SrNi2S4 in P2_1/m, No. 11 | r²SCAN | computed bandgap energy: 0.7 eV
RbNaBeBr4 in P2_1/m, No. 11 | HSE | computed bandgap energy: 5.6 eV
Ag2HgAuCl6 in P1, No. 1 | r2SCAN+rVV10 | computed bandgap energy: 0.6 eV
CeSb in Fm-3m | HSE | computed bandgap energy: 0.0 eV [lab value: band gap 0 eV (a metal, no gap)]
ZnMnS2 in P3m1, No. 156 | HSE | computed bandgap energy: 3.3 eV
Cs2NaBiCl6 in Fm-3m | HSE | computed bandgap energy: 4.7 eV [lab value: optical gap 3.42 eV (UV-vis absorption)]
Rb3HBrCl in P2_1/m, No. 11 | HSE | computed bandgap energy: 4.4 eV
Ti2I2BrCl in Pmn21 | HSE | computed bandgap energy: 2.6 eV
Ti3Mn2In in P4/mmm, No. 123 | r²SCAN | computed bandgap energy: 0.0 eV
Cs2SnS4 in C2/m, No. 12 | HSE | computed bandgap energy: 3.0 eV
MgH2Cl2 in C2/m, No. 12 | HSE | computed bandgap energy: 7.6 eV
Ag2ZrTeO6 in Fm-3m | HSE | computed bandgap energy: 3.4 eV
Cs2RbCr2Br7 in I4/mmm, No. 139 | r2SCAN+U+rVV10 | computed bandgap energy: 0.0 eV
BaNbF7 in P2_1/m, No. 11 | HSE | computed bandgap energy: 7.0 eV
ammonium hexachloropalladate in P2_1/c, No. 14 | HSE | computed bandgap energy: 2.2 eV
Ti5O8 in P1, No. 1 | r2SCAN+U | computed bandgap energy: 0.7 eV